Calculated properties

TiCoCu4 in F-43m, No. 216
functional: DFT-r2SCAN
remark: doubtful
formation energy: 0.02 eV per atom

LaCoNb2O7Cl in P4/mmm, No. 123
functional: DFT-PBEsol
near-Fermi-level density of states (DOS, window half-width ≈ 0.4 eV): 0.327 states/eV per atom
spin polarization P close to the Fermi level: -81.67 %
maximum local spin moment: 2.539 Bohr magnetons
experimental value: ordered moment 3.5 μB (for Co, neutron powder diffraction)

TaCrAl6 in P4/mmm, No. 123
functional: PET-OMat-S (machine-learned potential)
K_0: 121 GPa

SrFe2Se4 in I4/m, No. 87, +2.4% biaxial strain in the (001) plane, other dimensions held
functional: DFT-PBEsol
magnetization M: 0.19 μ_B/atom

Ti3MoAl2 in P-3m1
functional: EAM (force field)
lowest q = 0 optical phonon frequency ν_opt (minus sign if imaginary): 101.3 cm⁻¹

WMo in Cmm2, No. 35, +3% biaxial strain in the (001) plane
functional: DFT-PBEsol
V/N: 16.0 Å³/atom

zirconium trisulfide (ZrS3) in Cmcm, No. 63, +1.5% uniaxial strain along [001], other dimensions held
functional: EV93
remark: doubtful
directional harmonic mean hole mass ⟨1/m_h*⟩⁻¹: 1.242 mₑ
experimental value: unstrained ZrS3 (P21/m): hole mass 0.49 m_e (along a, nano-ARPES)

Ti2V2C3N in R-3m, No. 166
functional: r²SCAN+rVV10
formation energy: -1.09 eV per atom

CsGeI2Br in Pmmm, No. 47
functional: PBEsol+D3(BJ)
computed E_gap: 1.24 eV

Sr3TiPbO7 in I4mm, No. 107
functional: DFT-PBEsol
V/N: 14.2 Å³/atom

Sb4Se3 in R-3m
functional: optB88-vdW
near-Fermi-level density of states (DOS, window half-width ≈ 0.4 eV): 0.108 states/eV per atom

BaLuAgS3 in Cmcm, -1% biaxial strain in the (001) plane
functional: DFT-PBEsol
average electron effective mass: 0.63 mₑ

cubic scandium nitride, +0.75% biaxial strain in the (110) plane
functional: OFR2
V/N: 11.4 Å³/atom
experimental value: unstrained ScN (Fm-3m): volume 10.94 Å³/atom (diffraction)

AuInGeSe4 in I-4, No. 82, on the lattice of AgInGeSe4
functional: DFT-r2SCAN
average electron effective mass: 0.11 mₑ

Ge2SeTe in P2_1/m, No. 11, +1.12% shear strain between [100] and [010]
functional: r²SCAN+rVV10
strain energy: 0.526 meV per atom
τ: 0.584 GPa

LaRu2GeSi in I4mm, +0.75% biaxial strain in the (001) plane
functional: DFT-r2SCAN
relative change in the (001) interplanar spacing: -0.650 %

neptunium monoselenide (NpSe) in Fm-3m, No. 225
functional: DFT-PBEsol
V/N: 22.8 Å³/atom

B2S2O9 in C2, No. 5, at 3 GPa
functional: r²SCAN+D3(BJ)
directional harmonic mean hole mass ⟨1/m_h*⟩⁻¹: 2.310 mₑ

LaNiNb2O7Br in P4/mmm, No. 123
functional: PBEsol+DMFT
largest screened d-shell local moment in the paramagnetic phase: 1.834 Bohr magnetons
largest instantaneous d-electron local moment: 1.891 Bohr magnetons

ZnIn4P4Se in R3m, No. 160
functional: DFT-HSE06
V/N: 25.3 Å³/atom

MgNbCo2 in Fm-3m
functional: LAK
formation energy: 0.01 eV per atom

Ir4Ni3Ga in I4/mmm, No. 139
functional: MACE-MPA-0 (machine-learned potential)
C44: 127.7 GPa
Poisson's ratio (Hill): 0.334
polycrystalline longitudinal elastic wave velocity v_l: 4.995 km s⁻¹
transverse elastic wave velocity in the polycrystal: 2.492 km s⁻¹
θ_D from the mean sound velocity: 352.5 K

K2Li2HfS4 in C2/m, No. 12
functional: HISS
lowest q = 0 optical phonon frequency ν_opt (minus sign if imaginary): 75.73 cm⁻¹

C4H4Cl2 in P-1, No. 2
functional: r²SCAN+D3(BJ)
average electron effective mass: 1.24 mₑ

Ge6SiC in P3m1, No. 156
functional: DFT-PBEsol
computed E_gap: 0.00 eV

aluminum selenide (Al2Se3) in C2/c, No. 15
functional: DFT-HSE06
computed E_gap: 0.87 eV
experimental value: Al2Se3 (defect wurtzite, P63mc): band gap 3.1 eV (300 K)

Ta5C3P2 in R-3m, No. 166
functional: DFT-r2SCAN
V/N: 12.9 Å³/atom

FeRh2S4 in P-1, No. 2
functional: PET-OMat-S (machine-learned potential)
formation energy: -0.40 eV per atom

Mg2STe in I-42d
functional: PET-MAD-S 1.6+D3(BJ) (machine-learned potential)
V/N: 27.2 Å³/atom

Cs2CaMg2Te4 in C2/m, No. 12
functional: DFT-HSE06
computed E_gap: 2.99 eV

C3H3BrO2 in Cmc2_1, No. 36, at 1 GPa
functional: r²SCAN+D3(BJ)
computed E_gap: 3.09 eV

Ba3ZnSe4 in R-3c, No. 167, -0.8% uniaxial strain along [0001]
functional: DFT-r2SCAN
optical absorption threshold at 10 per micron: 3.068 eV
reflectivity R(λ = 589 nm): 18.54 %
refractive index at 589 nm: 2.512
extinction coefficient k at 589 nm: 0.000
refractive index at 193 nm: 2.104
extinction coefficient k at 193 nm: 1.999